Computed values

* ordered Ga$_{0.25}$Al$_{0.75}$N in Pm, no. 6: DD-r²SCANH with spin-orbit coupling calculated energy gap 5.81 eV [experimental value: Ga0.25Al0.75N (alloy, wurtzite, P63mc): band gap = 5.25 eV (film, 300 K, deep-UV photoluminescence)]
* CaNiSiN in P4/nmm, no. 129: r2SCAN net spin moment 0.00 μB per atom
* CuGa$_{3}$As$_{2}$Te$_{2}$ in C2, no. 5, (11$\bar{1}$) surface plane: r2SCAN (remark: may be polar) surface formation energy 0.55 J m⁻²
* Zr$_{3}$GaO in Cmcm, no. 63, (001) surface plane: r2SCAN surface formation energy 2.02 J m⁻²
* RhSnS in P21/c, (11-1) surface: r2SCAN (remark: may be polar) surface formation energy 1.14 J m⁻²
* InRhO$_{3}$ in Pnma, no. 62: DD-r²SCANH with spin-orbit coupling calculated energy gap 2.02 eV
* WC-type HfS: PBEsol density ρ 10.51 g/cm^3, energy relative to competing phases -209 meV/atom, D(E$_{F}$) 0.06 per eV per atom
* ordered Hg$_{0.2}$Cd$_{0.8}$S in R3m, no. 160, (11$\bar{2}$0) surface plane: r²SCAN+rVV10 valence band maximum below the vacuum level 6.08 eV
* CdNiF6 in R-3, (01-12) surface, no spin: r²SCAN+U surface formation energy 0.38 J m⁻²
* SrAu$_{3}$Al$_{3}$ in Pmmn, no. 59: r²SCAN, from the Fermi surface average unscreened plasma frequency 4.72 eV
* ScPdSi in Pnma, no. 62: r2SCAN net spin moment 0.00 μB per atom
* Sr$_{3}$AsP$_{2}$ in P$\bar{6}$2m, no. 189: r²SCAN+rVV10 calculated energy gap 0.67 eV
* CdIn$_{2}$SnP$_{4}$ in I$\bar{4}$2m, no. 121, temperature: 300, bands: hse06, carriers: holes, doping: 19: r²SCAN's bands fitted to HSE06's (with spin-orbit coupling) band-gap energy of the bands employed, from HSE06 with spin-orbit coupling (SOC) 1.29 eV
* La$_{2}$Hf$_{2}$O$_{7}$ pyrochlore: r2SCAN calculated smallest direct gap 4.85 eV
* Ta$_{3}$GeC in Cmcm, no. 63: Ziman's formula (on r²SCAN's electron-phonon coupling, with PBEsol's spin-orbit correction) phonon-limited TCR at 300 K (r2SCAN, including any SOC correction) 0.384 % per K
* Sc2NH in P3m1: r²SCAN+rVV10 modulus of elasticity in shear 85 GPa, Young's modulus 209 GPa
* InHf$_{3}$N$_{2}$ in P6$_{3}$/mmc, no. 194: r²SCAN, from the optical spectrum free-carrier plasma energy 3.04 eV
* CaLa$_{4}$N$_{4}$ in I4/m, no. 87: r2SCAN (remark: the magnetic order is undecided) largest site-resolved magnetic moment 0.05 μ_B, saturation magnetic polarisation J$_{s}$ 0.06 T, Fermi-level spin polarization magnitude 4 %
* 1T-HfS$_{2}$: r²SCAN+rVV10 heat of formation -1.81 eV per atom
* γ-FeO(OH) in Cmc21: r²SCAN+U with the gap of HSE06, with independent particles thin-film extinction coefficient (k) at λ = 248 nm 0.76, n (film, λ = 248 nm) 2.49
* Tl$_{3}$RhF$_{6}$ in Fm$\bar{3}$m, no. 225: BSE on r²SCAN F K-edge XLD 0.00 Mb, energy of the first F K-edge peak below the conduction band minimum (BSE) 2.3 eV
* CsHoZnTe$_{3}$ in Cmcm, no. 63: r2SCAN density ρ 5.65 g/cm^3, energy relative to competing phases -26 meV/atom [experimental value: density = 5.847 g/cm³ (orthorhombic, 153 K, calculated from X-ray cell)]
* argyrodite-type Ag$_{8}$SiS$_{6}$ in Pna2$_{1}$, no. 33, (001) surface plane: r2SCAN surface formation energy 0.41 J m⁻²
* Li$_{2}$VF$_{4}$ in Imma, no. 74, temperature: 300: Boltzmann equation in the hybrid HSE06 mean relative phonon linewidth at 300 K (BTE, HSE06) 6.33 %, fractional contribution of the wave-like channel to κ$_{ph}$ at T = 300 K (BTE, HSE06 force constants) 14.65 %
* MgGaO(BO3) in Pnma: Boltzmann equation in r²SCAN off-diagonal fraction κ$_{OD}$/κ$_{L}$ at 300 K (BTE, r2SCAN) 6.05 %, κ$_{ph}$ anisotropy ratio (max/min, 300 K, r2SCAN-BTE) 1.64, lattice contribution to the thermal conductivity along the least conducting axis at 300 K, calculated by solving the BTE with the r²SCAN functional 6.31 W m-1 K-1, r2SCAN BTE mode-averaged phonon linewidth normalized by frequency at 300 K 1.90 %, orientation-averaged phonon thermal conductivity at 300 K from r²SCAN Boltzmann transport calculations 7.98 W m-1 K-1
* ordered GeTe$_{0.75}$Se$_{0.25}$ in R3m, no. 160: HSEsol (remark: without LO-TO splitting) highest optical phonon frequency at Γ 177 1/cm
* Sc$_{4}$TiN$_{5}$ in I4/m, no. 87, (310) surface plane: PBEsol vacuum work function 2.80 eV
* BaSn$_{3}$S$_{4}$ in P2$_{1}$/c, no. 14, temperature: 300: r²SCAN+rVV10 lattice thermal conductivity along [001] at 300 K obtained by solving the BTE with r2SCAN force constants 0.74 W m-1 K-1
* HgZnSn2As4 in I-4, temperature: 300, mass of: Hg, mass: 112.4: Boltzmann equation in r²SCAN+rVV10, with Hg's mass set to 112.4 (remark: without scattering by electrons) phonon thermal conductivity along the b axis at T = 300 K from r²SCAN Boltzmann transport calculations with the mass of one atomic species modified 5.39 W m-1 K-1, c-axis lattice thermal conductivity at 300 K from the Boltzmann transport equation in r2SCAN with the atomic mass of one element altered 4.97 W m-1 K-1
* TaRh6In5 in P-3m1: r2SCAN average volume per atom 16.4 Å^3/atom
* InSb$_{3}$Te$_{6}$ in P2$_{1}$/m, no. 11: HSE06 calculated energy gap 0.46 eV
* InSbSe in Pnma, no. 62: HSE06 calculated smallest direct gap 1.49 eV